| crystal | space group | system | lab value | method | remark | result |
|---|---|---|---|---|---|---|
| Sr3Y2Ag2O5Se2 | I4/mmm | - | - | r2SCAN meta-GGA | - | formation energy -2.54 eV/atom |
| rhombohedral FeBiO3 | - | -1% biaxial strain parallel to (0001) | unstrained FeBiO3 (R3c): volume = 12.47 Å³/atom (295 K, diffraction) | HSE06 hybrid DFT | - | average volume per atom 12.4 Å³/atom |
| InSbSeTe2 | C2/m | - | - | r2SCAN+D4 | doubtful: the gap is so narrow that the bands may be crossed or inverted | calculated minimum direct energy gap 0.138 eV |
| RuW2N | P-6m2 | - | - | PET-OMat-S (machine-learned potential) | - | average volume per atom 12.8 Å³/atom |
| B2Se3 | Cmc2_1 | - | - | GGA-PBEsol | - | lowest Γ-point phonon frequency excluding acoustic modes (imaginary reported as negative) 92.25 1/cm; average electronic part of the relative permittivity 8.902; orientationally averaged refractive index in the long-wavelength limit 2.984 |
| SrSeO4 | I41/a | -0.75% biaxial strain in the (001) plane | - | GGA-PBEsol | - | lowest Γ-point phonon frequency excluding acoustic modes (imaginary reported as negative) 102.2 1/cm; average electronic part of the relative permittivity 3.217; orientationally averaged refractive index in the long-wavelength limit 1.794; Δn (ne − no) -0.015 |
| Y2Zn4AlGa3 | C222 | - | - | r2SCAN+SOC | - | formation energy -0.48 eV/atom |
| NbAg3Se3Te | R3m | - | - | r2SCAN meta-GGA | - | electron effective mass 1.18 m0 |